Computed values

## RbB₂F₇ [#1]
r2SCAN+rVV10 results
enthalpy of formation: -3.17 eV per atom

## Ti₃Sn₂C₂ [#164]
r²SCAN results
enthalpy of formation: -0.70 eV per atom

## BiNi₃S₂ [#139]
r²SCAN results
remark: the magnetic order is undecided
net magnetization: 0.24 Bohr magnetons per atom

## K₂Na₃(CN₂)₂(N₃) [#1]
r²SCAN results
remark: without LO-TO splitting
highest phonon wavenumber at q = 0 (without LO–TO splitting): 2167 cm⁻¹

## LaBiScO₂ [#12]
a learned potential, on a structure that the potential relaxed and DFT didn't results
equilibrium volume V_0 from ML force field relaxation only (no DFT relaxation): 19.88 Å³/atom
E_f (MLIP energy and geometry, not DFT-relaxed): -2.850 eV per atom
MLP-predicted formation energy with respect to competing phases for a structure relaxed by the MLP only, without DFT: 126 meV atom⁻¹

## KAuS [#63], start: HSE06
G0W0 from HSE06 with spin-orbit coupling results
calculated band gap: 3.71 eV

## Nb2NSe2 [R-3m]
r2SCAN+rVV10 results
net magnetization: 0.00 Bohr magnetons per atom

## Na₂Sm₃Hg₂Tl₂ [#139]
r²SCAN results
remark: 4f moments left out; the magnetic order is undecided
maximum local magnetic moment: 0.19 Bohr magnetons
magnetization: 0.05 T
magnitude of the spin polarisation P at the Fermi energy: 11 %
min(E_non-FM) − E_FM: 14 meV per magnetic atom

## TlSrPS₄ [#62]
r2SCAN+rVV10 results
volume per atom: 25.3 Å³/atom
experiment: volume 25.50 Å³/atom (293 K, diffraction)

## Li₂HgBr₄ [#31]
r2SCAN+rVV10 results
hydrostatic piezoelectric strain constant: 2.9 pC/N
minimum principal piezoelectric strain coefficient for a field along the polar axis: -20.1 pC/N
max. piezoelectric shear coefficient d_shear: 46.7 pC/N
largest squared coupling factor of the thickness-shear mode: 14.0 %

## Ca2ZnBr6 [Cm], temperature: 300
Boltzmann equation in PET-MAD, on a structure that the potential relaxed and DFT didn't results
off-diagonal fraction κ_OD/κ_L at 300 K (phonon Boltzmann transport, MLFF): 16 %
four-phonon scattering rate normalized to the total rate for heat-carrying phonons at 300 K (BTE with MLP force constants): 15 %
MFP below which phonons contribute 50% of κ_lat at 300 K (ML potential, BTE): 13.8 nm

## NaLiAs₂ [#14]
r²SCAN results
calculated Kane parameter E_p for the transition across the lowest direct bandgap: 0.36 eV

## Li₄CuBeGe₂ [#187]
linear response in PBEsol results
electron-phonon coupling constant: 0.34

## Ac2IrTl4In4 [P4/mmm]
r²SCAN results
density: 10.31 g/cc
energy relative to the most stable decomposition products: 134 meV atom⁻¹
cohesive energy: 3.20 eV per atom
total DOS at the Fermi energy: 0.62 per eV per atom

## RbTaO₂Cl₂ [#123]
r2SCAN+rVV10 results
volume per atom: 21.2 Å³/atom

## KZn₄P₃ [#166]
r2SCAN+rVV10 results
net magnetization: 0.00 Bohr magnetons per atom

## NaCdF₃ [#161]
r2SCAN+rVV10 results
calculated band gap: 4.18 eV

## RbAu₃Se₂ [#164]
HSE06, on the structure from r2SCAN results
ε_∞ (HSE06): 5.47

## RaNiS₂ [#63]
r2SCAN+rVV10 results
enthalpy of formation: -1.38 eV per atom

## 1T-Lu₂CCl₂
r2SCAN+D4 results
density: 7.05 g/cc
energy relative to the most stable decomposition products: -51 meV atom⁻¹

## LiPO3 [R-3]
r2SCAN+rVV10 results
volume per atom: 14.4 Å³/atom
experiment: LiPO3 (P21/c): volume 11.91 Å³/atom (diffraction)

## LaCuTeS [P21/c], temperature: 300
Boltzmann equation in PET-MAD, on a structure that the potential relaxed and DFT didn't results
off-diagonal fraction κ_OD/κ_L at 300 K (phonon Boltzmann transport, MLFF): 8 %
four-phonon scattering rate normalized to the total rate for heat-carrying phonons at 300 K (BTE with MLP force constants): 8 %
MFP below which phonons contribute 50% of κ_lat at 300 K (ML potential, BTE): 22.2 nm

## Mg₃Ga₂As₄ [#5]
r2SCAN+rVV10 results
electron effective mass m*: 0.18 m_e

## Cd(N3)2 [R-3m]
HSE results
calculated band gap: 4.23 eV